DFT results

Formula & Symmetry & Case & Method & Remark & Result & measured \\
\hline
Cd$_{3}$Se$_{2}$Te & P3m1, no. 156 & +3% biaxial strain in the (0001) plane & HSE06 & - & lowest optical-branch frequency at the BZ center (negative for an imaginary mode) 21.37 1/cm & - \\
MgAl$_{2}$S$_{4}$ & R-3m, no. 166 & - & PBEsol+D3(BJ) & - & lowest optical-branch frequency at the BZ center (negative for an imaginary mode) 58.48 1/cm & - \\
Sn$_{2}$Bi$_{2}$Te$_{5}$ & P-3m1, no. 164 & - & r2SCAN+rVV10 & - & lowest optical-branch frequency at the BZ center (negative for an imaginary mode) 23.90 1/cm & - \\
BaCuSn & P-6m2, no. 187 & - & PBEsol & - & lowest optical-branch frequency at the BZ center (negative for an imaginary mode) 75.63 1/cm; phonon-limited in-plane resistivity ρ$_{ab}$ at 300 K 28.45 μΩ-cm; c-axis electron-phonon resistivity at 300 K 252.3 μΩ-cm; electron-phonon coupling constant λ 0.563; average distance an electron travels between collisions at 300 K 4.895 nm & - \\
LiZn$_{2}$ScSe$_{4}$ & I-42m, no. 121 & - & PBEsol0 & - & lowest optical-branch frequency at the BZ center (negative for an imaginary mode) 68.86 1/cm & - \\
MgZn$_{5}$CdSe$_{7}$ & Cm, no. 8 & - & MACE-MPA-0 (machine-learned potential) & - & lowest optical-branch frequency at the BZ center (negative for an imaginary mode) 32.26 1/cm & - \\
scheelite-type BaMoO$_{4}$ & - & +2.4% uniaxial strain along [100] & r2SCAN & - & lowest optical-branch frequency at the BZ center (negative for an imaginary mode) 78.23 1/cm; average high-frequency dielectric constant 3.368; polarization-averaged long-wavelength refractive index 1.835 & - \\
CSi$_{3}$ & P-6m2, no. 187 & +2.25% biaxial strain in the (0001) plane & MEAM (force field) & - & lowest optical-branch frequency at the BZ center (negative for an imaginary mode) -75.06 1/cm & - \\
Sc2GaAlN4 & P4/mmm & - & PBEsol & - & lowest optical-branch frequency at the BZ center (negative for an imaginary mode) 115.3 1/cm & - \\
PbSnSe$_{2}$ & R3m, no. 160 & - & PBEsol & - & lowest optical-branch frequency at the BZ center (negative for an imaginary mode) 52.40 1/cm & - \\
2H-WS2 & P63/mmc & +2.25% uniaxial strain along [11-20] & rev-vdW-DF2 & - & lowest optical-branch frequency at the BZ center (negative for an imaginary mode) 24.94 1/cm; mean phonon thermal conductivity κ$_{ph}$ at a temperature of 300 K 115.2 W m-1 K-1; phonon thermal conductivity κ$_{ph}$ in the plane normal to c at 300 K 171.3 W m-1 K-1; average κ$_{L}$ at 300 K (isotopically pure) 155.8 W m-1 K-1 & unstrained WS2 (P63/mmc): thermal conductivity 53 W/(m K) (bilayer), thermal conductivity 124 W/(m K) (in the basal plane, 295 K) \\
kesterite-type Cu$_{2}$ZnSnS$_{4}$ & - & +1.2% biaxial strain in the (001) plane & PET-OMAD-S (machine-learned potential) & - & lowest optical-branch frequency at the BZ center (negative for an imaginary mode) 73.96 1/cm & - \\
In$_{2}$PbI$_{4}$ & C2/m, no. 12 & - & MACE-MPA-0 (machine-learned potential) & - & lowest optical-branch frequency at the BZ center (negative for an imaginary mode) 25.61 1/cm & - \\
MgHgO$_{2}$ & R-3m, no. 166 & - & optB88-vdW & - & lowest optical-branch frequency at the BZ center (negative for an imaginary mode) 121.6 1/cm & - \\
ScInGa$_{2}$N$_{4}$ & P3m1, no. 156 & at 1.5 GPa & r2SCAN & - & lowest optical-branch frequency at the BZ center (negative for an imaginary mode) 78.14 1/cm; mean phonon thermal conductivity κ$_{ph}$ at a temperature of 300 K 50.82 W m-1 K-1; phonon thermal conductivity κ$_{ph}$ in the plane normal to c at 300 K 62.69 W m-1 K-1; lattice thermal conductivity parallel to c (300 K) 27.07 W m-1 K-1; average κ$_{L}$ at 300 K (isotopically pure) 52.83 W m-1 K-1 & - \\
GaAlWO6 & P-31c & - & r2SCAN+D3(BJ) & - & lowest optical-branch frequency at the BZ center (negative for an imaginary mode) 116.8 1/cm; average high-frequency dielectric constant 4.809; polarization-averaged long-wavelength refractive index 2.193; birefringence (n$_{e}$ − n$_{o}$) -0.137 & - \\
As$_{2}$TlO$_{4}$F & C2/m, no. 12 & - & SevenNet-0 (machine-learned potential) & doubtful: it relaxed to a cell whose proportions differ from the given one's by over 8% & lowest optical-branch frequency at the BZ center (negative for an imaginary mode) -65.26 1/cm & - \\
La$_{3}$Tl$_{3}$S$_{3}$TeSe$_{2}$ & Cm, no. 8 & +5.4% shear strain between [100] and [010] & r2SCAN & - & lowest optical-branch frequency at the BZ center (negative for an imaginary mode) 29.40 1/cm; average high-frequency dielectric constant 6.860; polarization-averaged long-wavelength refractive index 2.619 & - \\
InAl$_{2}$P$_{3}$ & Immm, no. 71 & - & HSE03 & - & lowest optical-branch frequency at the BZ center (negative for an imaginary mode) 37.96 1/cm & - \\
Mg$_{2}$CdZnS$_{4}$ & I-42m, no. 121 & - & HSE06 & - & lowest optical-branch frequency at the BZ center (negative for an imaginary mode) 81.46 1/cm & - \\
MgHgZnCdTe$_{4}$ & Cm, no. 8 & -2% biaxial strain in the (010) plane & HSE06 & - & lowest optical-branch frequency at the BZ center (negative for an imaginary mode) 26.44 1/cm & - \\
Y$_{2}$C$_{3}$N$_{6}$ & C2/m, no. 12 & -3% biaxial strain in the (001) plane & PBEsol & - & lowest optical-branch frequency at the BZ center (negative for an imaginary mode) 115.5 1/cm & - \\
Zn$_{2}$Mg$_{2}$SeTe$_{3}$ & R3m, no. 160 & - & PBEsol & - & lowest optical-branch frequency at the BZ center (negative for an imaginary mode) 28.46 1/cm & - \\
Hf$_{2}$MnRh & P4/mmm, no. 123 & -0.8% uniaxial strain along [110] & PBEsol & - & lowest optical-branch frequency at the BZ center (negative for an imaginary mode) 82.78 1/cm & - \\